Calculated properties

Task: estimate the r²SCAN result for the NaAgO (110) surface in F-43m (slab thickness = 10.1 Å).
Answer: ionization potential 3.49 eV

Task: estimate the PBE0@PBE result for a film, in (110) orientation, of InN (indium(III) nitride) (roughly 11 angstroms thick).
Answer: ionization potential 6.24 eV

Task: estimate the LDA result for a nanosheet of Tl2O (thallous oxide) in R-3m (4-layer slab).
Answer: ionization potential 4.99 eV

Q: What does PW91 give for a film, in (010) orientation, of ZrSiN2F2 (approximately 7 Å thick, indexed in the ordered unit cell, with H on the outermost F sites)?
A: The ionization potential is 5.61 eV.

Q: What does LDA give for the In3P2As (11-20) surface in P3m1 (slab thickness = 6.3 Å)?
A: The ionization potential is 5.28 eV.

Q: What does PBE+D4 give for the CsCl-type rubidium iodide (110) surface (slab thickness = 12.3 Å)?
A: The ionization potential is 4.94 eV.
When RbI (Fm-3m) is measured, the ionisation energy is 7.3 eV (photoemission threshold).

Q: What does LDA give for a sheet of BN in P-6m2 (2 layers) (remark: doubtful)?
A: The ionization potential is 6.17 eV.

Task: estimate the PBEsol+D3(BJ) result for the chalcopyrite BeSnAs2 (110) surface in I-42d (slab thickness = 11.9 Å).
Answer: ionization potential 4.91 eV

Task: estimate the GGA-PBEsol result for the (001) surface of GeSiO4 in P21/c (9.3 Å film).
Answer: ionization potential 7.18 eV

Task: estimate the GGA-PBE result for the 3C-carborundum (110) surface (7.7 Å film with H-terminated surfaces).
Answer: ionization potential 5.16 eV

Q: What does optB86b-vdW give for the (010) surface of TiSiO4 in Pmn21 (9.0 Å film)?
A: The ionization potential is 7.76 eV.

Q: What does r²SCAN give for the Ca2VN3 (001) surface in C2/c (slab thickness = 17.2 Å)?
A: The ionization potential is 4.59 eV.

Task: estimate the PBE0@PBE result for the Si2CN4 (100) surface in Aea2 (slab thickness = 13.8 Å).
Answer: ionization potential 7.86 eV

Q: What does GGA-PBEsol give for the Sc3AlN4 (11-20) surface in R-3m (slab thickness = 7.7 Å)?
A: The ionization potential is 3.38 eV.

Task: estimate the GGA-PBE result for a sheet of 2H-WS2 in P63/mmc (2 layers).
Answer: ionization potential 5.33 eV
Experiment gives WS2 (R3m) an ionisation energy of 5.74 eV (film, 1 layer).

Q: What does r2SCAN+SOC give for the alpha-thorium orthosilicate (110) surface (slab thickness = 10.1 Å)?
A: The ionization potential is 7.25 eV.

Task: estimate the GGA-PBE result for a nanosheet of Hf2ZrS3Se3.
Answer: ionization potential 5.81 eV

Q: What does PW91 give for the scheelite-type barium tungsten oxide (001) surface in I41/a (slab thickness = 12.9 Å)?
A: The ionization potential is 6.99 eV.

Q: What does GGA-PBE give for the Ge2Si3 (100) surface in C2/m (17.1 Å film with H-terminated surfaces)?
A: The ionization potential is 4.57 eV.

Q: What does PBE+D3(BJ) give for a sheet of In2SeS in R3m (1 layer) (remark: doubtful)?
A: The ionization potential is 6.31 eV.

Task: estimate the r²SCAN result for a (101) slab of Bi2O2Se (bismuth oxyselenide) in I4/mmm (slab thickness = 11.1 Å).
Answer: ionization potential 4.78 eV
Experimentally, Bi2O2Se (I4/mmm) has an ionisation energy of 5.1 eV (n-type, valence band level).

Task: estimate the HSE06@PBE result for the (100) surface of SnSi2Ge3 in I-4m2 (8.1 Å film, hydrogen-capped).
Answer: ionization potential 4.70 eV

Task: estimate the HSE result for the perovskite calcium titanium oxide (001) surface in Pnma (slab thickness = 5.3 Å).
Answer: ionization potential 7.05 eV

Q: What does HSEsol give for the Na2Ag3Cl5 (010) surface in C2/m (slab thickness = 3.9 Å)?
A: The ionization potential is 6.55 eV.